DFT results

compound  space group  case  expt.  method  remark  result
HfTiN2BrCl  Pm  -  -  optB88-vdW  doubtful  hole effective mass (harmonic mean over directions) 0.515 mₑ
InGa2N3  Imm2  (0 1 0) surface plane, 20.0 Å film  -  PBE  -  mean distance to the closest neighbouring atom 1.982 Å; film thickness t from the outermost nuclear positions 18.62 Å; shortest interatomic distance 1.884 Å
Mo  Im-3m  (001) surface, 9.4 Å film  work function = 4.53 eV (bcc, single crystal, (001) face)  RPBE  -  vacuum work function 3.71 eV
ZrTiSe2S2  P3m1  I substituting for S (site 3 of 4), 1 in 12  -  LDA  doubtful: it includes the strain energy of another functional's geometry  substitution energy 0.28 eV
Ti2NbN3  I4/mmm  (0 0 1) surface plane, 19.2 Å film  -  r²SCAN+rVV10  doubtful: it includes the strain energy of another functional's geometry  surface energy γ 1.83 J m-2
Sn8TeS3Se4  -  atomically thin sheet  -  HSE06@PBE  -  ionization potential 4.22 eV
HfZr2N3  P-3m1  (10-10) surface, 11.1 Å film  -  MACE-MPA-0 (machine-learned potential)  -  surface energy γ 2.31 J m-2
In5GaPAs5  P3m1  substitutional germanium impurity at the arsenic site (Ge_{As}) (site 2 of 5), 1 in 15  -  LDA  -  substitution energy 1.15 eV
HSnPO3  Cc  -  -  r²SCAN+rVV10  -  E_f -1.70 eV/atom
ScNbGa2  P4/mmm  (110) surface, 10.2 Å film  -  PW91  -  electronic density of states near the Fermi level (within about 0.2 eV) 0.721 states/eV per atom
Zn2PI  -  neutral I vacancy in a sheet, 36-atom cell, from the pure elements  -  PET-OMat-S (machine-learned potential)  -  defect formation energy 2.50 eV
ZrTaN2  P-6m2  neutral carbon in an interstitial position (C_{i}), 36-atom cell  -  PBEsol  -  maximum change in position of a host atom 0.731 Å
InBN2  Cm  -  -  PBE  -  density 6.167 g/cm3; mean distance to the closest neighbouring atom 1.743 Å; unit-cell parameter a 11.18 Å; length of lattice vector b 2.995 Å; c lattice constant 5.513 Å; angle β between the conventional lattice vectors a and c 116.3 °
Cu2SeBr  R3m  -  -  PBEsol  -  unit-cell parameter a 3.853 Å; c lattice constant 19.55 Å; density 5.670 g/cm3; mean distance to the closest neighbouring atom 2.340 Å; shortest interatomic distance 2.293 Å
TiTaRu2  P4/mmm  (1 1 0) surface plane, 4.3 Å film  -  PBE  -  vacuum work function 4.38 eV
TiWSi4  F222  neutral tungsten vacancy defect (Vac_{W}), 36-atom cell, from the pure elements  -  PBEsol  -  defect formation energy 2.65 eV
orthorhombic OsB2  -  (1 0 0) surface plane, 5.7 Å film  -  PET-MAD-S 1.6 (machine-learned potential)  -  surface energy γ 2.70 J m-2
SnSSe  P3m1  atomically thin sheet, 2 layers  SnSSe (alloy, P-3m1): band gap = 1.59 eV (nanostructure, diffuse reflectance)  HSE06@PBE  -  calculated bandgap energy 1.41 eV
NbSnS2Se2  Pm  atomically thin sheet, 1 layer  -  r²SCAN+rVV10  doubtful: it includes the strain energy of another functional's geometry  E_f -0.69 eV/atom
Au3Cu3Sn5Bi  P3m1  substitutional silver impurity at the gold site (Ag_{Au}) (site 2 of 3), 16.7% Ag  -  r2SCAN  -  electronic density of states near the Fermi level (within about 0.4 eV) 0.356 states/eV per atom
GaNbS2Se2  Pm  -  -  r2SCAN  doubtful: it includes the strain energy of another functional's geometry  E_f -0.72 eV/atom
In3GaSe2S2  R3m  substitutional tellurium impurity at the selenium site (Te_{Se}) (next to 3 In), 1 in 8  -  PBE+D3(BJ)  -  calculated widest band gap in the vicinity of the Fermi level 0.542 eV; calculated HOMO-LUMO gap 0.542 eV
chalcopyrite ZnSiAs2  -  (1 1 0) surface plane, 7.9 Å film  bulk ZnSiAs2 (I-42d): smallest direct gap = 2.13 eV (300 K, A transition, electroreflectance)  HSE03  -  calculated minimum direct energy gap 1.293 eV
CuPt-type In0.5Al0.5P  -  -  -  PBE  -  unit-cell parameter a 4.048 Å; c lattice constant 19.87 Å; density 3.599 g/cm3; mean distance to the closest neighbouring atom 2.427 Å; shortest interatomic distance 2.369 Å
ordered AlP0.6As0.4  Imm2  -  -  PET-MAD-S 1.6 (machine-learned potential)  -  E_f -0.68 eV/atom
ordered Sc0.25Al0.75N  Pmm2  substitutional tin impurity at the aluminum site (Sn_{Al}) (site 2 of 2), 1 in 12  -  PET-OMat-S (machine-learned potential)  -  substitution energy 3.37 eV
CsCl-type NiAl  -  (1 1 0) surface plane, 8.1 Å film  work function = 4.81 eV (CsCl structure (B2), (110) face, photoemission low-energy cutoff)  PBEsol  -  vacuum work function 4.80 eV
GeSb2S4  R3m  substitutional titanium impurity at the antimony site (Ti_{Sb}) (site 1 of 2), 1 in 8  -  rev-vdW-DF2  doubtful  total magnetic moment per cell 0.332 μ_B; maximum atom-resolved spin moment 0.185 μ_B
In4AlAs2Sb3  Cm  -  -  PET-MAD-S 1.6 (machine-learned potential)  -  arithmetic mean of the Voigt and Reuss shear moduli 23.17 GPa; modulus of elasticity (Hill average) 60.06 GPa; Poisson's ratio (Hill) 0.296; Vickers hardness predicted by an empirical model 3.498 GPa; longitudinal acoustic velocity (polycrystalline average) 3.864 km/s; polycrystalline shear wave velocity 2.080 km/s
ordered Ge0.5Si0.5O2  P-421m  substitutional gallium impurity at the germanium site (Ga_{Ge}), 1 in 4  -  PBE  -  substitution energy 1.01 eV
SrTiNi2Sb2  R3m  neutral strontium vacancy defect (Vac_{Sr}), 24-atom cell, from the pure elements  -  PBEsol  -  defect formation energy 2.68 eV
Mg2Zn5CdO8  P1  -  -  PBEsol  -  atomic volume 12.3 Å3/atom